Task: estimate the r2SCAN result for the (010) surface of NiSb2 [Pnnm] (9.6 Å film).
Answer: work function 4.68 eV

Q: What does r2SCAN give for C substituting for N (site 3 of 4) in Ge3N4 [P31c] (1 in 16)?
A: The substitution energy is 2.67 eV.

Task: estimate the BLYP result for Ti2SiGe(100) [Pmn21] (film 7.3 angstroms in thickness).
Answer: work function 3.45 eV

Q: What does PBEsol give for NiCoGeSi3(11-20) [R3m] (film 7.6 angstroms in thickness)?
A: The density of states within about 0.2 eV of the Fermi level is 0.450 states/eV per atom.

Q: What does SevenNet-0+D3(BJ) (machine-learned potential) give for MgSnN2 [P3m1]?
A: The formation energy is -0.38 eV per atom.

Q: What does PBE give for a neutral H interstitial in SiO2 [P1] (24-atom cell) (remark: doubtful)?
A: The largest spin moment on one atom is 0.887 μB.

Q: What does PBEsol give for Ga4As2BrCl [Pm]?
A: The bulk modulus is 28 GPa.

Task: estimate the PBEsol result for hafnium dioxide(001) [Pbca] (film 10.2 angstroms in thickness).
Answer: electron affinity 3.61 eV
As measured, HfO2 (phase not stated) has an electron affinity of 2.7 eV.

Q: What does rev-vdW-DF2 give for 2H-molybdenum(IV) telluride [P63/mmc]?
A: The mean electron effective mass is 0.49 electron masses.

Q: What does PET-OMAD-S (machine-learned potential) give for perovskite barium zirconium trisulfide(100) (film 7.1 angstroms in thickness)?
A: The surface energy is 0.53 J/m².

Task: estimate the PBE result for a slab model of the (001) surface of indium metal (≈13 Å thick, In → Ag substitution at the outermost In sites) (remark: doubtful).
Answer: density of states within about 0.2 eV of the Fermi level 0.350 states/eV per atom

Task: estimate the r2SCAN result for orthorhombic zinc(II) chloride.
Answer: volume 25.2 Å³ per atom
Experiment gives ZnCl2 (P21/c) a volume of 25.33 Å³/atom (diffraction).